DFT results

formula, space group, case, theory, remark, result, expt.
Ti, "P6/mmm, hexagonal", at a pressure of 12 GPa, DFT (r2SCAN), without LO-TO splitting, highest optical phonon frequency at Γ 256 1/cm, -
ordered Ga0.5Al0.5P, "P-4m2, tetragonal", (110) plane strained biaxially by +1.2%, PET-OMAD-S (machine-learned potential), -, atomic volume 20.5 Å3/atom, -
cubic ZnSe, -, (001) plane strained biaxially by +1.6%, DFT-PBEsol, -, atomic volume 22.7 Å3/atom, unstrained ZnSe (F-43m): volume 22.76 Å³/atom (diffraction)
delta-AuSn, -, -, DFT-PBEsol, -, DOS near EF (about ±0.2 eV) 0.318 states/eV per atom; mean Fermi speed 11.39 10⁵ m/s, -
ZrMoN2, "P-6m2, hexagonal", -, SevenNet-l3i5 (machine-learned potential), without LO-TO splitting, highest optical phonon frequency at Γ 695 1/cm, -
alpha-GeTe, -, uniaxial [1-100] strain of -3%, PBEsol0, -, theoretical E_gap 0.96 eV, "unstrained GeTe (R3m): optical gap 0.8 eV (crystalline, approximate absorption edge, probably Burstein-shifted above the true gap)"
NbFeSb, "F-43m, cubic", -, PET-OMAD-S (machine-learned potential), -, bulk modulus K 153 GPa, -
BaAlGeH, "P3m1, trigonal", (0001) plane strained biaxially by -1%, BLYP, -, strain energy 1.663 meV/atom; half-trace of the in-plane stress tensor (compression negative) -1.221 GPa, -